Simulation summary

With LDA, we obtain for MoP (molybdenum phosphide) in P6_3/mmc a volume of 14.0 Å³ per atom. Measurements on MoP (P-6m2) find a volume of 14.35 Å³/atom (diffraction).
Calculations on Pb2ZrSnO6 in Amm2 (-3% biaxial strain in the (100) plane) with r²SCAN yield a longest distance from O to its first shell of neighbours of 2.132 Å and a strain normal to the (100) plane of 1.979 %.
With PBEsol, we obtain for YIr5 in P6/mmm a volume of 16.9 Å³ per atom.
With PBE, we obtain for ScGe2InTe5 in P3m1 (remark: doubtful) a density of states within about 0.2 eV of the Fermi level of 0.132 states/eV per atom.